First-principles data

According to Boltzmann equation in r²SCAN+rVV10, Zn2SiSe4 (space group I-4) (temperature: 300) has a r2SCAN BTE lattice thermal conductivity at 300 K, averaged over x, y and z of 7.41 W/(m·K), a smallest principal value of the lattice thermal conductivity tensor at 300 K from the Boltzmann transport equation with r²SCAN of 6.32 W/(m·K), a lattice thermal conductivity anisotropy ratio κ_max/κ_min at 300 K (BTE, r2SCAN) of 1.26, a mean fractional phonon linewidth at T = 300 K from r²SCAN Boltzmann transport calculations of 0.83 % and a wave-like tunneling fraction of the lattice thermal conductivity at 300 K from the Boltzmann transport equation with r2SCAN of 0.88 %.
In experiments on NiFe2O4 (Fd-3m), the thermal conductivity is 12.3 W/(m K) (polycrystal, 93.3% dense, 300 K, laser flash diffusivity). At the Boltzmann equation in r²SCAN+U level, NiFe₂O₄ (space group P4₁22) (temperature: 300) (remark: without scattering by spins) shows a r2SCAN+U direction-averaged lattice thermal conductivity κL at 300 K of 26.86 W/(m·K), a minimum over directions of the lattice thermal conductivity κl at 300 K from Boltzmann transport using r2SCAN with a Hubbard U correction of 26.64 W/(m·K) and a κ_lat anisotropy ratio (max/min) at 300 K from BTE calculations using r2SCAN with a Hubbard U correction of 1.02.
At the DFT (r2SCAN) level, a Ca₄RhIn(010) slab (space group C2/c) shows a surface energy per unit area of 0.6 J/m².
According to the Boltzmann equation for a metal (r²SCAN, scaled by Ziman's formula, with PBEsol's spin-orbit correction), C15 TaV2 (space group Fd-3m) has a phonon contribution to the electrical resistivity at 77 K (Ziman formula) of 12.02 μΩ-cm.
At the DFT (r2SCAN) level, Al₅As₃Se₃ (space group Pmm2) shows a calculated density of 3.74 g/cm3, a decomposition energy (negative if stable) of 6 meV/atom and a cohesion energy of 3.90 eV/atom.
According to DFT (r2SCAN), Sc4S3 (space group Cmmm) has a line resistivity at 8 nm linewidth and 300 K (square cross-section, r2SCAN with any spin-orbit coupling correction) of 58.0 μΩ-cm, a r2SCAN Drude scattering time τ of electrons at 300 K, including any SOC correction of 12.0 fs, a phonon contribution to the electrical resistivity at 77 K (Ziman formula) of 5.82 μΩ-cm, a plasma energy ħω_p calculated with r2SCAN, including any SOC shift of 2.92 eV, a temperature coefficient of the phonon-limited resistivity at 300 K (r2SCAN, with any spin-orbit correction) of 0.382 % per K and a maximum-to-minimum directional resistivity ratio from r2SCAN with any spin-orbit coupling correction of 1.82.
According to linear response in r²SCAN, Zr₂Ag (space group I4/mmm) (spin-orbit: if heavy) has an electron-phonon mass enhancement parameter λ of 0.35.
At the r²SCAN+rVV10 level, Cu₃TaTe₄ (space group P4̄3m) shows a calculated density of 7.11 g/cm3, a decomposition energy (negative if stable) of -72 meV/atom and a cohesion energy of 4.11 eV/atom.